First-principles data

With DFT-r2SCAN, we obtain for Hf2Lu2N3 (R-3m) a volume of 14 A^3/atom.

Calculations on HgRbF3 (Pnma) with r²SCAN+rVV10 yield a volume of 18 A^3/atom. In experiments on HgRbF3 (Pm-3m), the volume is 17.86 Å³/atom (diffraction).

With DFT-r2SCAN, we obtain for Al5Sc3O12 (Ia-3d) a volume of 10 A^3/atom.

Calculations on AlRuReSi2 (P3m1) with DFT-r2SCAN yield a volume of 15 A^3/atom.

With r²SCAN+U, we obtain for W2SrO6 (C2/m) a volume of 14 A^3/atom.

With r²SCAN+rVV10, we obtain for Sc2Se3 (R-3c) a volume of 24 A^3/atom.

With DFT-r2SCAN, we obtain for Rb2KGaO5 (P-1) a volume of 18 A^3/atom.

Calculations on InBO2 (P-3m1) with DFT-r2SCAN yield a volume of 17 A^3/atom.

Calculations on Hf5Pa3Sr2N10 (C2/m) (nonmagnetic calculation) with DFT-r2SCAN yield a volume of 14 A^3/atom.

Calculations on ordered Zn2Ga0.5Al2.5S6 (P3m1) with DFT-HSE06 yield a volume of 20 A^3/atom.

With DFT-r2SCAN, we obtain for Zr2Cu3KO6 (P63/mcm) a volume of 15 A^3/atom.

Calculations on Fe2VAl (P4/mmm) with r²SCANh yield a volume of 13 A^3/atom.

With r²SCAN+rVV10, we obtain for MgAl6TcSi16O48 (P1) a volume of 12 A^3/atom.

Calculations on Sn5O6 (P21/c) with DFT-r2SCAN yield a volume of 18 A^3/atom.

Calculations on ordered Sr0.5Ca1.5Ge0.5Si0.5 (P21/m) with DFT-HSE06 yield a volume of 29 A^3/atom.

With DFT-r2SCAN, we obtain for LaTiN2 (P4/nmm) a volume of 14 A^3/atom.

Calculations on NiScB2 (Cmcm) with DFT-r2SCAN yield a volume of 10 A^3/atom.

Calculations on Pt9TmSb2 (P-3m1) with DFT-r2SCAN yield a volume of 17 A^3/atom.

With DFT-r2SCAN, we obtain for Ti3Ac4O12 (I4/mmm) a volume of 14 A^3/atom.

Calculations on Ti2InAs2O (I4/mcm) with DFT-r2SCAN yield a volume of 20 A^3/atom.

Calculations on Ga5Ni6LiO16 (C2) with DFT-r2SCAN yield a volume of 10 A^3/atom.

With DFT-r2SCAN, we obtain for Ir12Co12Mn2B (P3) a volume of 13 A^3/atom.

With r²SCAN+rVV10, we obtain for Cu2Sr8Li2NaSi4I2Cl3 (R-3m) a volume of 27 A^3/atom.

With r²SCAN+rVV10, we obtain for ordered Cs1.5K1.5Ba2TaO6 (F222) a volume of 19 A^3/atom.

With DFT-r2SCAN, we obtain for SnPbPt2 (P-6m2) a volume of 21 A^3/atom.

With r²SCAN+rVV10, we obtain for Nd2BaS4 (Pnma) a volume of 27 A^3/atom.

Calculations on TaAcO4 (Pnma) with r²SCAN+rVV10 yield a volume of 14 A^3/atom.

Calculations on Hf7N (P63/mmc) with DFT-PBEsol yield a volume of 19 A^3/atom.

Calculations on HgMg31Se31 (P4mm) with r²SCAN+rVV10 yield a volume of 21 A^3/atom.

With DFT-r2SCAN, we obtain for Nb4ZrSi2Sb (I4/mcm) a volume of 18 A^3/atom.

With r²SCAN+rVV10, we obtain for AlCd2AgSe4 (I-42m) a volume of 26 A^3/atom.

Calculations on HfNTe (P4/nmm) with revTPSS yield a volume of 20 A^3/atom.